Relaxed structures from a DFT study of Ir on Al's site in AlN (P63mc)

They can include metastable forms, forms that only their symmetry keeps from distorting, and reference structures, such as a clean host or a free molecule. Many lattices were held, and may come from another functional.

A supercell with the defect (35 Al, 1 Ir and 36 N atoms, charge -1, net moment 3 μB), relaxed in r2SCAN:
72
Lattice="9.3154 0 0 4.6577 8.0673 0 0 0 9.952" pbc="T T T"
Al 3.1 1.792 0.008
Al 6.216 1.792 0.008
Al 4.658 4.482 0.007
Al 7.766 4.478 0.008
Al 10.865 4.478 0.008
Al 6.209 7.176 0.008
Al 9.316 7.171 0
Al 12.422 7.176 0.008
Ir 9.316 1.792 0.173
N 3.105 1.789 1.915
N 6.206 1.789 1.915
N 4.655 4.48 1.907
N 7.761 4.483 1.915
N 10.865 4.483 1.915
N 6.211 7.168 1.915
N 9.313 7.169 1.905
N 12.415 7.168 1.915
N 9.313 1.791 2.271
Al 1.572 0.885 2.534
Al 4.658 0.894 2.492
Al 7.743 0.885 2.535
Al 3.101 3.583 2.493
Al 6.214 3.583 2.493
Al 9.315 3.608 2.535
Al 4.658 6.279 2.493
Al 7.765 6.276 2.492
Al 10.866 6.276 2.492
N 1.587 0.88 4.435
N 4.66 0.894 4.389
N 7.733 0.88 4.435
N 3.11 3.589 4.389
N 6.21 3.589 4.389
N 9.318 3.625 4.435
N 4.66 6.274 4.389
N 7.769 6.279 4.389
N 10.867 6.279 4.389
Al 9.316 1.793 4.93
Al 3.118 1.795 4.989
Al 6.198 1.795 4.989
Al 4.658 4.482 4.985
Al 7.755 4.492 4.989
Al 10.876 4.492 4.989
Al 6.215 7.16 4.989
Al 9.316 7.171 4.991
Al 12.416 7.16 4.989
N 9.313 1.791 6.846
N 3.118 1.802 6.87
N 6.193 1.802 6.87
N 4.655 4.48 6.881
N 7.743 4.487 6.87
N 10.883 4.487 6.87
N 6.206 7.15 6.87
N 9.313 7.169 6.892
N 12.42 7.15 6.87
Al 1.557 0.894 7.435
Al 7.759 0.894 7.435
Al 9.315 3.59 7.435
Al 4.658 0.902 7.491
Al 3.105 3.585 7.476
Al 6.21 3.586 7.476
Al 4.658 6.274 7.476
Al 7.758 6.271 7.491
Al 10.873 6.271 7.491
N 1.708 0.81 9.276
N 7.613 0.81 9.277
N 9.318 3.764 9.277
N 4.66 0.907 9.383
N 3.113 3.591 9.373
N 6.207 3.591 9.373
N 4.66 6.271 9.373
N 7.758 6.273 9.383
N 10.878 6.273 9.383

A supercell with the defect (95 Al, 1 Ir and 96 N atoms, charge -1, net moment 3 μB), relaxed in r2SCAN:
192
Lattice="12.4205 0 0 6.2102 10.7565 0 0 0 14.928" pbc="T T T"
Al 3.107 1.793 0.012
Al 6.21 1.795 0.011
Al 9.313 1.793 0.012
Al 4.657 4.481 0.009
Al 7.764 4.481 0.009
Al 10.866 4.485 0.011
Al 13.975 4.484 0.012
Al 6.21 7.172 0.009
Al 9.314 7.17 0.011
Al 12.42 7.165 0.004
Al 15.527 7.17 0.011
Al 7.764 9.857 0.011
Al 10.862 9.863 0.004
Al 13.978 9.863 0.004
Al 17.077 9.858 0.012
Ir 12.423 1.794 0.163
N 3.111 1.79 1.918
N 6.21 1.795 1.913
N 9.309 1.79 1.918
N 4.656 4.481 1.911
N 7.764 4.481 1.911
N 10.866 4.488 1.918
N 13.974 4.488 1.918
N 6.21 7.172 1.911
N 9.313 7.169 1.913
N 12.42 7.171 1.91
N 15.527 7.169 1.913
N 7.767 9.855 1.918
N 10.868 9.86 1.909
N 13.973 9.86 1.909
N 17.073 9.855 1.918
N 12.42 1.792 2.266
Al 1.573 0.885 2.535
Al 4.66 0.896 2.497
Al 7.76 0.896 2.497
Al 10.847 0.885 2.536
Al 3.099 3.582 2.501
Al 6.21 3.586 2.496
Al 9.322 3.582 2.501
Al 12.421 3.609 2.535
Al 4.658 6.274 2.496
Al 7.763 6.274 2.496
Al 10.867 6.277 2.497
Al 13.974 6.277 2.497
Al 6.21 8.971 2.501
Al 9.317 8.962 2.497
Al 12.42 8.964 2.491
Al 15.524 8.961 2.497
N 1.585 0.878 4.442
N 4.664 0.896 4.399
N 7.757 0.896 4.399
N 10.836 0.878 4.442
N 3.106 3.586 4.403
N 6.211 3.587 4.396
N 9.315 3.586 4.403
N 12.421 3.623 4.442
N 4.659 6.275 4.396
N 7.763 6.275 4.396
N 10.866 6.281 4.398
N 13.976 6.281 4.399
N 6.211 8.963 4.403
N 9.32 8.96 4.398
N 12.421 8.964 4.393
N 15.522 8.959 4.398
Al 12.42 1.793 4.937
Al 3.115 1.792 4.997
Al 6.21 1.793 4.984
Al 9.305 1.792 4.997
Al 4.659 4.482 4.983
Al 7.762 4.482 4.983
Al 10.863 4.491 4.997
Al 13.978 4.491 4.997
Al 6.21 7.17 4.983
Al 9.315 7.171 4.984
Al 12.42 7.172 4.983
Al 15.526 7.171 4.984
Al 7.769 9.852 4.997
Al 10.869 9.859 4.983
Al 13.972 9.859 4.983
Al 17.072 9.852 4.997
N 3.113 1.796 6.892
N 6.21 1.794 6.882
N 9.306 1.796 6.892
N 12.42 1.792 6.863
N 4.661 4.484 6.881
N 7.759 4.484 6.881
N 10.86 4.487 6.892
N 13.98 4.487 6.892
N 6.21 7.166 6.881
N 9.314 7.17 6.882
N 12.42 7.172 6.882
N 15.526 7.17 6.882
N 7.764 9.85 6.892
N 10.869 9.859 6.882
N 13.971 9.859 6.882
N 17.076 9.85 6.892
Al 1.55 0.898 7.455
Al 4.661 0.895 7.474
Al 7.759 0.895 7.474
Al 10.871 0.898 7.455
Al 3.11 3.588 7.472
Al 6.21 3.586 7.473
Al 9.31 3.588 7.472
Al 12.421 3.582 7.455
Al 4.658 6.275 7.473
Al 7.763 6.275 7.473
Al 10.868 6.278 7.474
Al 13.973 6.278 7.474
Al 6.21 8.958 7.471
Al 9.318 8.962 7.474
Al 12.42 8.964 7.476
Al 15.522 8.962 7.474
N 1.555 0.896 9.355
N 4.663 0.893 9.367
N 7.759 0.893 9.367
N 10.867 0.896 9.355
N 3.111 3.589 9.361
N 6.211 3.586 9.37
N 9.31 3.589 9.361
N 12.421 3.588 9.355
N 4.658 6.275 9.37
N 7.763 6.275 9.37
N 10.869 6.281 9.367
N 13.973 6.281 9.367
N 6.211 8.958 9.361
N 9.321 8.962 9.367
N 12.421 8.964 9.374
N 15.521 8.962 9.367
Al 3.108 1.795 9.946
Al 9.313 1.795 9.946
Al 12.42 1.793 9.944
Al 10.865 4.483 9.946
Al 13.976 4.483 9.946
Al 7.762 9.857 9.946
Al 17.078 9.857 9.946
Al 6.21 1.792 9.965
Al 4.658 4.482 9.963
Al 7.763 4.482 9.963
Al 6.21 7.171 9.963
Al 9.316 7.171 9.965
Al 12.42 7.171 9.967
Al 15.525 7.171 9.965
Al 10.868 9.86 9.967
Al 13.973 9.86 9.967
N 3.114 1.8 11.831
N 9.305 1.8 11.831
N 12.42 1.792 11.836
N 10.856 4.486 11.831
N 13.984 4.486 11.831
N 7.761 9.847 11.831
N 17.079 9.847 11.831
N 6.21 1.793 11.859
N 4.66 4.483 11.859
N 7.76 4.483 11.859
N 6.21 7.168 11.859
N 9.314 7.17 11.858
N 12.42 7.169 11.863
N 15.526 7.17 11.858
N 10.866 9.86 11.864
N 13.974 9.86 11.864
Al 1.561 0.892 12.422
Al 10.86 0.892 12.422
Al 3.102 3.584 12.443
Al 9.319 3.584 12.443
Al 12.42 3.595 12.422
Al 6.21 8.968 12.443
Al 4.653 0.901 12.455
Al 7.767 0.901 12.455
Al 6.21 3.585 12.452
Al 4.657 6.275 12.452
Al 7.763 6.275 12.452
Al 10.866 6.268 12.455
Al 13.975 6.268 12.455
Al 9.309 8.965 12.455
Al 12.42 8.964 12.457
Al 15.532 8.965 12.455
N 1.718 0.8 14.26
N 10.704 0.802 14.26
N 3.112 3.59 14.343
N 9.309 3.59 14.344
N 12.42 3.778 14.26
N 6.211 8.957 14.343
N 4.676 0.902 14.351
N 7.746 0.902 14.351
N 6.211 3.589 14.351
N 4.661 6.273 14.351
N 7.76 6.273 14.351
N 10.855 6.288 14.351
N 13.987 6.288 14.351
N 9.32 8.946 14.351
N 15.522 8.946 14.351
N 12.421 8.964 14.353

A supercell with the defect (35 Al, 1 Ir and 36 N atoms, charge -1, net moment 3 μB), relaxed in HSE06 with r2SCAN's correction to the forces for the k-mesh:
72
Lattice="9.3133 0 0 4.6567 8.0656 0 0 0 9.9491" pbc="T T T"
Al 3.102 1.79 0.008
Al 6.212 1.79 0.008
Al 4.657 4.481 0.007
Al 7.765 4.48 0.008
Al 10.862 4.48 0.008
Al 6.21 7.173 0.008
Al 9.314 7.17 -0.001
Al 12.417 7.173 0.008
Ir 9.315 1.793 0.144
N 3.104 1.788 1.914
N 6.205 1.788 1.914
N 4.654 4.479 1.907
N 7.76 4.481 1.914
N 10.862 4.481 1.914
N 6.209 7.167 1.914
N 9.311 7.167 1.905
N 12.413 7.167 1.914
N 9.311 1.79 2.249
Al 1.569 0.886 2.535
Al 4.657 0.894 2.491
Al 7.744 0.886 2.535
Al 3.1 3.582 2.492
Al 6.213 3.582 2.492
Al 9.313 3.605 2.535
Al 4.656 6.278 2.492
Al 7.763 6.274 2.491
Al 10.864 6.274 2.491
N 1.586 0.881 4.434
N 4.659 0.894 4.388
N 7.733 0.881 4.434
N 3.109 3.588 4.388
N 6.209 3.588 4.388
N 9.316 3.623 4.434
N 4.659 6.273 4.388
N 7.767 6.277 4.388
N 10.865 6.278 4.388
Al 9.314 1.793 4.933
Al 3.117 1.795 4.988
Al 6.197 1.795 4.988
Al 4.657 4.481 4.983
Al 7.754 4.49 4.988
Al 10.873 4.49 4.988
Al 6.213 7.158 4.988
Al 9.314 7.17 4.989
Al 12.414 7.158 4.988
N 9.311 1.79 6.847
N 3.117 1.801 6.869
N 6.192 1.801 6.869
N 4.654 4.479 6.88
N 7.741 4.486 6.869
N 10.88 4.486 6.869
N 6.204 7.149 6.869
N 12.418 7.149 6.869
N 9.311 7.167 6.89
Al 1.557 0.893 7.437
Al 7.756 0.893 7.438
Al 9.313 3.591 7.438
Al 4.657 0.902 7.489
Al 3.105 3.585 7.474
Al 6.208 3.585 7.474
Al 4.656 6.273 7.474
Al 7.756 6.27 7.489
Al 10.87 6.27 7.489
N 1.708 0.81 9.279
N 7.611 0.81 9.279
N 9.315 3.764 9.279
N 4.659 0.906 9.38
N 3.112 3.59 9.371
N 6.206 3.59 9.371
N 4.659 6.27 9.371
N 7.757 6.272 9.38
N 10.875 6.272 9.38

A supercell with the defect (35 Al, 1 Ir and 36 N atoms, charge -1, net moment 3 μB), relaxed in PBEsol with r2SCAN's correction to the forces for the k-mesh:
72
Lattice="9.3391 0 0 4.6695 8.0879 0 0 0 9.9644" pbc="T T T"
Al 3.102 1.8 0.008
Al 6.238 1.8 0.008
Al 4.67 4.494 0.006
Al 7.787 4.483 0.008
Al 10.892 4.482 0.008
Al 6.219 7.198 0.007
Al 9.34 7.189 0
Al 12.46 7.199 0.008
Ir 9.344 1.798 0.2
N 3.114 1.793 1.917
N 6.219 1.793 1.917
N 4.667 4.491 1.911
N 7.78 4.495 1.917
N 10.893 4.495 1.918
N 6.227 7.185 1.917
N 9.336 7.187 1.909
N 12.446 7.184 1.917
N 9.335 1.795 2.272
Al 1.579 0.885 2.531
Al 4.669 0.896 2.493
Al 7.759 0.885 2.531
Al 3.109 3.592 2.495
Al 6.23 3.592 2.495
Al 9.339 3.621 2.531
Al 4.669 6.295 2.495
Al 7.785 6.292 2.493
Al 10.893 6.292 2.493
N 1.592 0.882 4.437
N 4.672 0.897 4.395
N 7.752 0.882 4.437
N 3.118 3.599 4.395
N 6.227 3.598 4.395
N 9.342 3.635 4.437
N 4.672 6.29 4.395
N 7.789 6.295 4.395
N 10.895 6.295 4.395
Al 9.339 1.798 4.926
Al 3.125 1.8 4.994
Al 6.214 1.8 4.995
Al 4.67 4.494 4.989
Al 7.775 4.503 4.994
Al 10.904 4.503 4.995
Al 6.231 7.178 4.994
Al 9.339 7.19 4.997
Al 12.448 7.178 4.994
N 9.336 1.795 6.843
N 3.124 1.805 6.881
N 6.209 1.805 6.881
N 4.667 4.491 6.89
N 7.764 4.498 6.881
N 10.909 4.498 6.881
N 6.221 7.169 6.88
N 9.336 7.187 6.903
N 12.451 7.169 6.881
Al 1.555 0.899 7.441
Al 7.783 0.899 7.442
Al 9.339 3.593 7.442
Al 4.669 0.904 7.501
Al 3.113 3.595 7.484
Al 6.225 3.595 7.484
Al 4.669 6.289 7.484
Al 7.778 6.288 7.501
Al 10.9 6.287 7.502
N 1.689 0.826 9.293
N 7.657 0.827 9.294
N 9.341 3.744 9.294
N 4.673 0.911 9.398
N 3.123 3.601 9.384
N 6.222 3.601 9.385
N 4.673 6.285 9.384
N 7.778 6.288 9.397
N 10.907 6.288 9.398
